GW (G0W0 from PBE) gives 4H-silicon carbide ([0001] axis strained uniaxially by +2%) a theoretical energy gap of 2.91 eV. In the lab, unstrained SiC (4H polytype, P63mc) shows a band gap of 3.26 eV.